Simulation summary

Task: estimate the HSE06 result for YSc3InN5 (Imm2).
Answer: calculated band gap 1.6 eV

Task: estimate the HSE06 result for monoclinic intermetallic Nb$_2$Mo$_5$ (C2/m) (+3% biaxial strain in the (001) plane, other dimensions held).
Answer: calculated band gap 0.0 eV

Task: estimate the PBEsol result for cubic CaMn$_7$O$_{12}$ (remark: not the ground state).
Answer: net moment 1.3 μB per atom

Q: What does HSE06 give for brannerite-type ZnV2O6 (C2/m) (+3% biaxial strain in the (010) plane)?
A: The calculated band gap is 3.8 eV.
Experimentally, unstrained ZnV2O6 (C2/m) has a band gap of 2.09 eV (powder, diffuse reflectance).